DFT results

According to PBEsol, chalcopyrite MgSiN2 (I-42d) (remark: without LO-TO splitting) has a highest zone-center phonon of 866 cm⁻¹. Experimentally, MgSiN2 (wurtzite-derived orthorhombic, Pna21) has a highest zone-centre phonon of 1026 cm⁻¹ (powder, Raman). According to PBEsol, half-Heusler TaFeSb (F-43m) (remark: without LO-TO splitting) has a highest zone-center phonon of 281 cm⁻¹. According to PBE+D3(BJ), ZrTe$_{2}$ (P-3m1, no. 164) (remark: without LO-TO splitting) has a highest zone-center phonon of 224 cm⁻¹. According to PET-MAD-S 1.6 (machine-learned potential), pyrite-type CdS$_{2}$ (remark: without LO-TO splitting) has a highest zone-center phonon of 484 cm⁻¹.